Calculated properties

With PBEsol, we obtain for Ga<sub>2</sub>Al<sub>3</sub>As<sub>3</sub>Sb<sub>2</sub> (Imm2, #44) (remark: without LO-TO splitting) a top optical phonon of 361 cm⁻¹.
With PET-MAD-S 1.6 (machine-learned potential), we obtain for HfZrBi2S2 (Imm2) (remark: without LO-TO splitting) a top optical phonon of 286 cm⁻¹.
Calculations on PbH<sub>4</sub> (C2/c, #15) (at 8 GPa) with rVV10 (remark: without LO-TO splitting) yield a top optical phonon of 4179 cm⁻¹.
Calculations on BaAuIn<sub>3</sub> (I4mm, #107) with r2SCAN (remark: without LO-TO splitting) yield a top optical phonon of 145 cm⁻¹.
With MACE-MPA-0 (machine-learned potential), we obtain for NbZrMo<sub>4</sub> (F-43m, #216) (remark: without LO-TO splitting) a top optical phonon of 224 cm⁻¹.
Calculations on Mg<sub>3</sub>N<sub>2</sub> (P6<sub>3</sub>/mmc, #194) (-2.25% biaxial strain in the (0001) plane) with r2SCAN (remark: without LO-TO splitting) yield a top optical phonon of 708 cm⁻¹.
With PBEsol, we obtain for LuScGe<sub>2</sub> (Amm2, #38) (remark: without LO-TO splitting) a top optical phonon of 250 cm⁻¹.
With HSE03, we obtain for ScCo<sub>2</sub>Al (Fm-3m, #225) (on the lattice of ScCo2Sn) (remark: doubtful; without LO-TO splitting) a top optical phonon of 262 cm⁻¹.
With AM05, we obtain for cubic ZnO<sub>2</sub> (+2% biaxial strain in the (001) plane) (remark: without LO-TO splitting) a top optical phonon of 861 cm⁻¹.
Calculations on YPd (Cmcm) (+2.4% uniaxial strain along [010]) with HSE03 (remark: without LO-TO splitting) yield a top optical phonon of 157 cm⁻¹.
Calculations on Hf<sub>2</sub>ZnN (P6<sub>3</sub>/mmc, #194) with PBEsol (remark: without LO-TO splitting) yield a top optical phonon of 556 cm⁻¹.
With r2SCAN, we obtain for BeZn3TeS3 (R3m) (remark: without LO-TO splitting) a top optical phonon of 497 cm⁻¹.
With HSE06, we obtain for Rb<sub>4</sub>H<sub>4</sub>TeS<sub>3</sub> (Cm, #8) (remark: without LO-TO splitting) a top optical phonon of 4282 cm⁻¹.
With r2SCAN, we obtain for AlIn<sub>3</sub>P<sub>4</sub> (P-43m, #215) (-2% uniaxial strain along [111]) (remark: without LO-TO splitting) a top optical phonon of 409 cm⁻¹.
With r2SCAN, we obtain for Ag<sub>2</sub>InSnSb<sub>2</sub> (R3m, #160) (remark: without LO-TO splitting) a top optical phonon of 133 cm⁻¹.
Calculations on SnSTe (I2<sub>1</sub>2<sub>1</sub>2<sub>1</sub>, #24) (-3% uniaxial strain along [100]) with SevenNet-l3i5+D3(BJ) (machine-learned potential) (remark: doubtful: it relaxed to a cell whose proportions differ from the given one's by over 8%; without LO-TO splitting) yield a top optical phonon of 294 cm⁻¹.
Calculations on La2PtPd (Fm-3m) with PET-OMAD-S (machine-learned potential) (remark: without LO-TO splitting) yield a top optical phonon of 93 cm⁻¹.
With optB88-vdW, we obtain for MgIrP (P-6m2) (remark: without LO-TO splitting) a top optical phonon of 397 cm⁻¹.
With HISS, we obtain for LuInSe<sub>2</sub> (R3m, #160) (remark: without LO-TO splitting) a top optical phonon of 171 cm⁻¹.
Calculations on BaMgZrSe<sub>4</sub> (P4/nbm, #125) (+0.8% biaxial strain in the (001) plane) with r2SCAN (remark: without LO-TO splitting) yield a top optical phonon of 338 cm⁻¹.
Calculations on MnZnGa (P4/nmm, #129) with HISS (remark: doubtful; without LO-TO splitting) yield a top optical phonon of 238 cm⁻¹.
With PBEsol, we obtain for Mo<sub>2</sub>W<sub>5</sub> (R-3m, #166) (remark: without LO-TO splitting) a top optical phonon of 231 cm⁻¹.
In experiments on BeTe (F-43m), the highest zone-centre phonon is 461 cm⁻¹ (film, Raman scattering). With PBEsol, we obtain for BeTe (F-43m, #216) (+3.38% shear strain between [110] and [001]) (remark: without LO-TO splitting) a top optical phonon of 481 cm⁻¹.
Calculations on MnSnAl (P4<sub>2</sub>/mmc, #131) (on the lattice of MnGaAl) with SevenNet-l3i5 (machine-learned potential) (remark: without LO-TO splitting) yield a top optical phonon of 392 cm⁻¹.